{"formula": "potassium niobium oxide K4Nb6O17", "sg": "Pna21", "xc": "LDA", "remark": "the highest polar mode's", "ν_TO(Γ) [cm^-1]": 919}
{"formula": "silver cadmium gallium sulfide AgCd2GaS4", "sg": "Pmn21", "xc": "BEEF-vdW", "unit-cell edge length a [Å]": 8.319, "b [Å]": 7.036, "c lattice constant [Å]": 6.744, "lab value": "a = 8.139, b = 6.939, c = 6.601 Å (293 K, diffraction, on the paper's own axes)"}
{"formula": "calcite-type MgCO3", "xc": "revPBE+D3", "unit-cell edge length a [Å]": 4.673, "c lattice constant [Å]": 15.041, "lab value": "a = 4.632, c = 15.01 Å (magnesite)"}
{"formula": "Tl", "sg": "P63/mmc", "xc": "r²SCAN", "unit-cell edge length a [Å]": 3.535, "c lattice constant [Å]": 5.563, "lab value": "a = 3.457 Å (α, hP2)"}
{"formula": "wolframite-type ZnWO4", "xc": "rVV10", "v_L [km s⁻¹]": 5.30, "transverse acoustic velocity [km s⁻¹]": 2.57, "Θ_D [K]": 377}
{"formula": "wolframite NiWO4", "xc": "GGA-PBEsol", "remark": "in its own antiferromagnetic order", "net magnetization [μB per atom]": 0.00}
{"formula": "Sc-Au compound ScAu2", "sg": "I4/mmm", "xc": "B3LYP", "unit-cell edge length a [Å]": 3.602, "c lattice constant [Å]": 8.896, "lab value": "a = 3.508, c = 8.725 Å (MoSi2 type)"}
{"formula": "calcite-type FeCO3", "xc": "LAK", "elastic stiffness coefficient c33 [GPa]": 141, "elastic stiffness coefficient c44 [GPa]": 41.9, "elastic stiffness coefficient c66 [GPa]": 52.6, "lab value": "C33 125 GPa (by Brillouin spectroscopy), C44 41 GPa (by Brillouin spectroscopy), C66 59 GPa (give or take 3, by Brillouin spectroscopy)"}
{"formula": "Heusler Ru2TiSi", "xc": "RPBE", "unit-cell edge length a [Å]": 6.029, "lab value": "a = 5.96 Å (L2_1, powder, XRD Rietveld refinement)"}
{"formula": "rock-salt EuTe", "sg": "Fm-3m", "xc": "RPBE", "v_L [km s⁻¹]": 2.99, "transverse acoustic velocity [km s⁻¹]": 1.82, "Θ_D [K]": 177, "lab value": "Debye temperature 189 K (NaCl type, from elastic constants)"}
{"formula": "orthorhombic ZnGeN2", "sg": "Pna21", "case": "on the r2SCAN structure", "xc": "mBJ", "calculated lowest direct bandgap [eV]": 2.97, "lab value": "band gap 3.2 eV (powder, diffuse reflectance at room temperature)"}
{"formula": "alpha-Li2O", "xc": "GGA-PBEsol", "enthalpy of formation [eV/atom]": -1.87, "lab value": "formation enthalpy -597.9 kJ/mol (cubic, 298.15 K)"}